Computed values

Within PBE0, ZnSnO$_{3}$ (zinc metastannate) (No. 167) is found to have a computed band gap of 3.85 eV. As measured, ZnSnO3 (R-3) has an optical gap of 3.7 eV (at an unstated temperature, by optical absorption).